{"formula": "Mg5InGa6Al3Te20", "sg": "C2, monoclinic", "xc": "HSE06", "calculated min. direct gap [eV]": 2.00, "calculated E_gap with SO coupling [eV]": 1.73}
{"formula": "strontium zinc iridium oxide Sr2ZnIrO6", "sg": "I4/m, tetragonal", "xc": "r2SCAN+rVV10", "G-modulus [GPa]": 43, "Young's modulus [GPa]": 118}
{"formula": "rock-salt GaN", "sg": "Fm-3m", "measured": "GaN (hexagonal, P63mc): density 6.07 g/cm³; GaN (wurtzite, P63mc): cohesive energy 4.48 eV per atom", "xc": "r²SCAN", "density ρ [g/cm³]": 7.42, "signed distance to the hull of all other phases (positive above) [meV per atom]": 475, "cohesive energy of the solid [eV per atom]": 3.99}
{"formula": "BaMgC", "sg": "P4/nmm", "case": "(001) surface", "xc": "r²SCAN", "work function [eV]": 2.21}
{"formula": "TaNb3Fe4Ru4Al4", "sg": "P-43m, cubic", "case": "temperature: 300", "xc": "scattering in proportion to the density of states in r2SCAN with spin-orbit coupling", "thermoelectric power of the undoped compound at 300 K, with relaxation time inversely proportional to the density of states [μV/K]": -276}
{"formula": "Hf2BBi2", "sg": "R-3m, rhombohedral", "xc": "r²SCAN", "magnetic moment [μB per atom]": 0.00}
{"formula": "KTiIO6", "sg": "P312", "case": "(0001) surface", "xc": "HSE06, with the vacuum from r2SCAN+rVV10", "ionisation potential at the HSE06 level [eV]": 6.48, "HSE06 electron affinity of the most stable surface [eV]": 2.69}
{"formula": "(112) Mg3Ru(SO4)4 surface", "sg": "C2/m, monoclinic", "xc": "r²SCAN", "specific surface energy [J m-2]": 0.80}
{"formula": "copper tantalum oxide Cu2Ta4O11", "sg": "C2/c, monoclinic", "xc": "r2SCAN+U", "enthalpy of formation [eV per atom]": -2.71}
{"formula": "intermetallic Ni3Pt2Be4", "sg": "I4/mmm, tetragonal", "xc": "r²SCAN", "remark": "the magnetic order is undecided", "magnetic moment [μB per atom]": 0.03}
{"formula": "Sc2GeTe", "sg": "Cmcm, orthorhombic", "xc": "r²SCAN", "bulk modulus B_0 [GPa]": 64}
{"formula": "ScTi2VO6", "sg": "R3", "xc": "r²SCAN", "G-modulus [GPa]": 89, "Young's modulus [GPa]": 233}
{"formula": "IrCuB", "sg": "Fdd2", "measured": "volume 11.74 Å³/atom (diffraction)", "xc": "r²SCAN", "V/N [Å^3/atom]": 11.7}
{"formula": "K2Pd3Ge3", "sg": "P4/nmm", "xc": "r2SCAN+rVV10", "V/N [Å^3/atom]": 21.8}
{"formula": "titanium molybdenum zinc carbide Ti5Mo2Zn2C6", "sg": "P-3m1, trigonal", "case": "(0001) surface plane, slab: large", "xc": "the study of adsorption in HSE06+D4 (starting from r2SCAN's structures)", "hydrogen adsorption energy E_ads at the HSE06-D4 level [eV]": -0.33}
{"formula": "CuAlBPN4", "sg": "I-4", "case": "(100) surface", "xc": "r2SCAN+rVV10", "specific surface energy [J m-2]": 2.71}
{"formula": "Cs2LuYSi2S8", "sg": "C2, monoclinic", "xc": "r²SCAN", "enthalpy of formation [eV per atom]": -1.60}
{"formula": "intermetallic Mn2Rh4GaBi2", "sg": "Cmcm, orthorhombic", "xc": "r²SCAN", "remark": "the magnetic order is undecided", "magnetic moment [μB per atom]": 1.01}
{"formula": "CsLiAl4Sb2Te4", "sg": "I-4m2, tetragonal", "xc": "optB86b-vdW", "density ρ [g/cm³]": 4.34, "signed distance to the hull of all other phases (positive above) [meV per atom]": 26}
{"formula": "barium tin nitride BaSnN2", "sg": "R-3m, rhombohedral", "xc": "r²SCAN", "G-modulus [GPa]": 54, "Young's modulus [GPa]": 143}
{"formula": "sodium rhodium phosphide NaRh5P3", "sg": "P4/nmm, tetragonal", "case": "compare: mixture", "xc": "LDA", "LDA-calculated energy gap [eV]": 0.00}
{"formula": "ordered Cs0.5Li0.5Sn", "sg": "R-3m, rhombohedral", "xc": "r2SCAN+rVV10", "bulk modulus B_0 [GPa]": 22}
{"formula": "Fe9Si12B3O40NH8", "sg": "Cm, monoclinic", "xc": "r2SCAN+U+rVV10", "density ρ [g/cm³]": 2.47, "signed distance to the hull of all other phases (positive above) [meV per atom]": 44}
{"formula": "Sb4Te2Se", "sg": "R-3m, rhombohedral", "xc": "r2SCAN+rVV10", "density ρ [g/cm³]": 6.28, "signed distance to the hull of all other phases (positive above) [meV per atom]": 4, "cohesive energy of the solid [eV per atom]": 2.83, "total DOS at the Fermi energy [per eV per atom]": 0.04}
{"formula": "BaSr2Nb6F20", "sg": "P21/m", "xc": "r²SCAN", "r2SCAN high-frequency relative permittivity": 2.82}
{"formula": "NaSr11B4N12", "sg": "P4/mmm, tetragonal", "xc": "r²SCAN", "G-modulus [GPa]": 20, "Young's modulus [GPa]": 54}
{"formula": "zinc indium tin nitride ZnInSnN3", "sg": "C222, orthorhombic", "xc": "the study of doping limits (r2SCAN+rVV10, against HSE06's band edges)", "lowest Fermi level attainable by p-type doping, referenced to the VBM [eV]": 1.36, "n-type doping limit below the CBM [eV]": -0.96}
{"formula": "strontium aluminum nitride Sr3AlN3", "sg": "Cmce, orthorhombic", "xc": "r2SCAN+rVV10", "V/N [Å^3/atom]": 16.5}
{"formula": "K2TiSb2S6", "sg": "P-3, trigonal", "xc": "r2SCAN+rVV10", "G-modulus [GPa]": 19, "Young's modulus [GPa]": 49}
{"formula": "β-Al2TiO5", "sg": "Cmcm", "measured": "density 3.67 g/cm³ (orthorhombic, 298 K)", "xc": "r²SCAN", "density ρ [g/cm³]": 3.73, "signed distance to the hull of all other phases (positive above) [meV per atom]": 23, "cohesive energy of the solid [eV per atom]": 6.55}
{"formula": "lanthanum ruthenium platinum silicide LaRuPtSi2", "sg": "P4/nmm, tetragonal", "case": "(112) surface plane", "xc": "r²SCAN", "work function [eV]": 3.92}
{"formula": "magnesium manganese tantalum nitride Mg4MnTaN6", "sg": "C2, monoclinic", "case": "(10-1) surface plane", "xc": "r²SCAN", "work function [eV]": 4.50}